r2SCAN gives a freestanding sheet of In3GaSe3S (biaxial in-plane strain ε = -1.5%) (remark: without LO-TO splitting) a maximum zone-center phonon frequency (no LO-TO splitting) of 307 cm-1. Measurements on unstrained InSe (P63/mmc) find a highest zone-centre phonon of 227 cm⁻¹ (micro-Raman at room temperature). MACE-MPA-0+D3(BJ) (machine-learned potential) gives beta-indium monoselenide (+1.6% (0001) biaxial strain) (remark: without LO-TO splitting) a maximum zone-center phonon frequency (no LO-TO splitting) of 214 cm-1. Experiment gives SrS (Fm-3m) a zone-centre TO phonon of 185 cm⁻¹. r2SCAN gives rock-salt strontium sulfide in Fm-3m (remark: without LO-TO splitting) a maximum zone-center phonon frequency (no LO-TO splitting) of 185 cm-1. MACE-MPA-0 (machine-learned potential) predicts that La2Au4AgIn in R-3m (remark: doubtful: it relaxed to a cell whose proportions differ from the given one's by over 8%; without LO-TO splitting) has a maximum zone-center phonon frequency (no LO-TO splitting) of 102 cm-1. LDA predicts that NaBrF in I4/mmm (remark: doubtful; without LO-TO splitting) has a maximum zone-center phonon frequency (no LO-TO splitting) of 367 cm-1. PET-MAD-S 1.6 (machine-learned potential) predicts that PtZnSe2 in C2/m (remark: without LO-TO splitting) has a maximum zone-center phonon frequency (no LO-TO splitting) of 285 cm-1. SevenNet-l3i5 (machine-learned potential) gives MgRhP2 in R3m (remark: without LO-TO splitting) a maximum zone-center phonon frequency (no LO-TO splitting) of 348 cm-1. LDA predicts that a sheet of NbSe2 (+1.5% biaxial strain in its plane) (remark: without LO-TO splitting) has a maximum zone-center phonon frequency (no LO-TO splitting) of 285 cm-1. GFN1-xTB (tight binding) predicts that ordered Si0.375Ge0.625 in P-43m (+0.5% (001) biaxial strain) (remark: without LO-TO splitting) has a maximum zone-center phonon frequency (no LO-TO splitting) of 324 cm-1. rigid-ion Morse (force field) gives ordered Mg0.2Zn0.8O in R3m (remark: without LO-TO splitting) a maximum zone-center phonon frequency (no LO-TO splitting) of 698 cm-1. SevenNet-0 (machine-learned potential) predicts that HfZrGe2O8 in Pm (remark: without LO-TO splitting) has a maximum zone-center phonon frequency (no LO-TO splitting) of 851 cm-1. Experiment gives WSSe (Janus 2H-type monolayer, P3m1) a highest zone-centre phonon of 423 cm⁻¹ (monolayer, 10 K, Raman). PET-OMat-S+D3(BJ) (machine-learned potential) predicts that 2H-WSSe in P6_3mc (+1% (0001) biaxial strain) (remark: without LO-TO splitting) has a maximum zone-center phonon frequency (no LO-TO splitting) of 417 cm-1.